With PET-OMAD-S (machine-learned potential), we obtain for InZr2N (R3m) a lowest ω_opt(Γ) (< 0 if imaginary) of 78.94 cm⁻¹.
Calculations on Hg4MgS5 (P3m1) (P3m1 configuration, 10% heteroatomic pairs) with SevenNet-0+D3(BJ) (machine-learned potential) yield a formation energy of -0.5 eV/atom.
With r2SCAN0, we obtain for Zn4Cd2S5Te (P3) a calculated minimum direct band gap of 3.607 eV.
With MGGAC, we obtain for CdBa3O4 (Cmmm) (constrained to the Ba3SrO4 lattice) a calculated bandgap energy of 2.1 eV.
Calculations on Ru5IrTaTi (Pmm2) with r²SCAN yield a mass per unit volume of 13.44 g/cm^3, a mean distance to the closest neighbouring atom of 2.704 Å, a cell parameter a of 3.852 Å, a lattice constant b of 3.866 Å, a unit cell dimension c of 7.689 Å and an average distance from the Ru site to its 12 nearest neighbors of 2.725 Å.
Calculations on Bi5As4Te (Immm) with LAK yield a DOS near EF (about ±0.2 eV) of 0.362 states/eV per atom.
Calculations on TlBaO3 (Pm-3m) with GGA-PBEsol yield an isotropic Poisson ratio (VRH) of 0.290, an isotropic aggregate VP of 4.609 km/s, an aggregate shear-wave velocity VS of 2.506 km/s and a ΘD (elastic) of 332.9 K.
With HSE, we obtain for GaNi2Eu (P63/mmc) a calculated bandgap energy of 0.0 eV.
With HSE, we obtain for Zn3Pt5 (Pbam) a calculated bandgap energy of 0.0 eV.
Calculations on Mo4Ti5 (P-3m1) (+1.2% equibiaxial strain in (10-10)) with HSE yield a V/N of 16 A^3/atom.
With PET-MAD-S 1.6 (machine-learned potential), we obtain for Au2AgIn2Sn (R3m) (-3.6% biaxial strain in the (0001) plane) a V/N of 22 A^3/atom.
With MACE-MPA-0 (machine-learned potential), we obtain for Ni4LaSi (Cmmm) a V/N of 14 A^3/atom.
With DFT-LDA, we obtain for pyrite-type PbO2 (Pa-3) (uniaxial strain ∥ [111]: +3%) a V/N of 13 A^3/atom. Measurements on unstrained PbO2 (P42/mnm) find a volume of 13.87 Å³/atom (diffraction).
With GGA-PBEsol, we obtain for FeZr2N (P63/mmc) a magnetic moment per atom of 0.2 Bohr magnetons per atom.
Calculations on CoFe3V2 (P63/mmc) with GGA-PBEsol yield a mass per unit volume of 8.183 g/cm^3, a mean distance to the closest neighbouring atom of 2.366 Å, a cell parameter a of 4.530 Å, a unit cell dimension c of 7.498 Å and an average distance from the V site to its 16 nearest neighbors of 2.695 Å.
With HSE06+D3, we obtain for B2Br3I3 (Pm) (under 4 GPa) a calculated minimum direct band gap of 3.539 eV.